Computed values

crystal & symmetry & system & observed & theory & volume [Å3/atom] \\
\hline
rhombohedral tetraaluminium tricarbide & - & -0.8% (0001) biaxial strain & unstrained Al4C3 (R-3m): volume 11.42 Å³/atom (diffraction) & PW91 & 11.5 \\
TiZrVSi6 & P2, monoclinic & - & - & DFT-r2SCAN & 14.4 \\